Computed values

molybdenum digermanide (No. 180) | HSE06 | elastic constant C44: 123.3 GPa | Poisson's ratio (Hill average): 0.224 | longitudinal speed of sound in a polycrystal: 6.322 km/s | transverse speed of sound in a polycrystal: 3.771 km/s | elastic Debye temperature: 505.9 K
GdKSe₂ (No. 166) | MACE-MPA-0 (machine-learned potential) | elastic constant C44: 18.10 GPa | Poisson's ratio (Hill average): 0.231 | longitudinal speed of sound in a polycrystal: 3.546 km/s | transverse speed of sound in a polycrystal: 2.096 km/s | elastic Debye temperature: 221.6 K
gadolinium(III) oxide (No. 194) | MACE-MPA-0+D3(BJ) (machine-learned potential) | elastic constant C44: 46.49 GPa | Poisson's ratio (Hill average): 0.328 | longitudinal speed of sound in a polycrystal: 4.973 km/s | transverse speed of sound in a polycrystal: 2.515 km/s | elastic Debye temperature: 333.8 K; vs observed: Gd2O3 (C2/m): Debye temperature = 362 K (polycrystal, from elastic constants, sonic resonance); Gd2O3 (cubic, Ia-3): Poisson's ratio = 0.276 (293 K)
SrCaMgAl₇ (No. 115) | PET-OMat-S (machine-learned potential) | elastic constant C44: 17.42 GPa | Poisson's ratio (Hill average): 0.296 | longitudinal speed of sound in a polycrystal: 5.708 km/s | transverse speed of sound in a polycrystal: 3.074 km/s | elastic Debye temperature: 362.2 K
GaB₃N₃As (No. 156) | GFN1-xTB (tight binding) | elastic constant C44: 103.2 GPa | Poisson's ratio (Hill average): 0.269 | Vickers hardness (empirical estimate): 15.24 GPa | longitudinal speed of sound in a polycrystal: 8.130 km/s | transverse speed of sound in a polycrystal: 4.571 km/s | elastic Debye temperature: 717.1 K
Ga₅NAs₃Bi (No. 160) | PET-OMat-S (machine-learned potential) | elastic constant C44: 22.25 GPa | Poisson's ratio (Hill average): 0.365 | longitudinal speed of sound in a polycrystal: 3.644 km/s | transverse speed of sound in a polycrystal: 1.680 km/s | elastic Debye temperature: 198.1 K
Cd₂InVAs₄ (No. 82) | PET-OMat-S (machine-learned potential) | elastic constant C44: 13.06 GPa | Poisson's ratio (Hill average): 0.390 | longitudinal speed of sound in a polycrystal: 3.558 km/s | transverse speed of sound in a polycrystal: 1.512 km/s | elastic Debye temperature: 168.9 K
UAsS (I4/mmm) | SevenNet-l3i5 (machine-learned potential) | elastic constant C44: 51.29 GPa | Poisson's ratio (Hill average): 0.229 | longitudinal speed of sound in a polycrystal: 3.991 km/s | transverse speed of sound in a polycrystal: 2.366 km/s | elastic Debye temperature: 286.8 K